Calculated properties

MnNa2S4Sn (I-4), lattice parameters set to Na2MnSnSe4 values | HSE | net magnetization 0.00 μ_B/atom
VPtGa (Cmcm) | HSE | net magnetization 0.00 μ_B/atom
MnB (Cmcm) | LDA (remark: doubtful: the pseudopotential, basis or grid may have caused an error) | net magnetization 0.88 μ_B/atom [experimental value: saturation moment per atom 0.77 μB (10 K, vibrating-sample magnetometry)]
MgGd3O (R-3m) | PBEsol+U | net magnetization 0.00 μ_B/atom
BaMo2O4 (Imma) | SCAN+rVV10 | net magnetization 0.00 μ_B/atom
MnFeNi4Ga2 (P4/mmm), +3% uniaxial strain along [001], other dimensions held | GGA-PBEsol | net magnetization 0.92 μ_B/atom
AlCo5Cu (I4mm), under biaxial strain of +0.8% in the (001) plane | r²SCAN | net magnetization 1.16 μ_B/atom
VAgCd2 (P4/mmm) | LAK | net magnetization 0.00 μ_B/atom
Cr7O12Sr (Im-3) | AM05 | net magnetization 1.00 μ_B/atom
Sr2HfFeO6 (Fm-3m) | rMS-RPBEl | net magnetization 0.20 μ_B/atom
Co3BiO8 (R-3m), at 20 GPa | GGA-PBEsol | net magnetization 0.17 μ_B/atom
Cu2S5Sr2U (C2/m), +1% [001] uniaxial strain | r²SCAN | net magnetization 0.20 μ_B/atom
ordered MoZrS2.5Te1.5 (P3m1), lattice parameters set to Mo2W2S5Te3 values | HISS | net magnetization 0.07 μ_B/atom
cubic Laves phase Al2Gd | GGA-PBEsol | net magnetization 2.46 μ_B/atom [experimental value: saturation moment per atom 2.37 μB (printed per Gd atom)]
NiSn2U2Zn (P-6m2), under biaxial strain of +2% in the (0001) plane | PBEsol+SOC | net magnetization 0.77 μ_B/atom
Mg2MnS6Sc2 (C2/m) | rSCAN | net magnetization 0.45 μ_B/atom
CuO8S2Zn (C2/m) | HSE | net magnetization 0.08 μ_B/atom
CoNiPt6 (I4/mmm) | v2-sregTM | net magnetization 0.54 μ_B/atom
F6KMnV (P312), (0001) biaxial strain, ε∥ = -3%, ε⊥ = 0 | GGA-PBEsol | net magnetization 0.78 μ_B/atom
CoRh2Sb (I4/mmm) | GGA-PBEsol | net magnetization 0.50 μ_B/atom [experimental value: saturation moment per atom 0.65 μB (tetragonal D0_22 Heusler, single crystal, 2 K, magnetometry)]
Mn2Pd9Zr (P4/mmm), [100] axis strained by +2.4%, remaining dimensions unchanged | r²SCAN | net magnetization 0.77 μ_B/atom
Fe3Pt2PdNi6 (Pmm2) | HSE | net magnetization 1.37 μ_B/atom
Fe2Y (Fd-3m) | PBEsol+SOC | net magnetization 0.96 μ_B/atom [experimental value: saturation moment per atom 0.9667 μB (4.2 K, saturation magnetization)]
GeNi7 (Pmm2) | MS1 | net magnetization 0.52 μ_B/atom
V7Ga2O6 (C2/m), on the lattice of Ti7Ga2O6 | HSE | net magnetization 0.95 μ_B/atom
GaNi3 (R-3m) | GGA-PBEsol | net magnetization 0.12 μ_B/atom [experimental value: GaNi3 (Pm-3m): saturation moment per atom 0.029 μB (doped with 0.1 at.% Fe; printed per Fe atom, magnetization)]
Ag3Au3CoIn5 (P3m1) | HSEsol (remark: doubtful: the run may have ended in a false, metastable or unconverged electronic or spin state) | net magnetization 0.21 μ_B/atom
MnSrZn3 (Pm-3m) | r²SCAN (remark: not the ground state) | net magnetization 0.00 μ_B/atom
Ag4MnPd3 (Immm), spins antiparallel between neighbouring (001) planes | r²SCAN | net magnetization 0.00 μ_B/atom
MnO8Rh2Te (P2/m) | r²SCAN | net magnetization 0.26 μ_B/atom
Ba3Ni2O6 (I4/mmm), under biaxial strain of -2.4% in the (100) plane | HSE | net magnetization 0.18 μ_B/atom
Co6CuAg (Pmm2), at 10 GPa | r2SCAN+rVV10 | net magnetization 1.39 μ_B/atom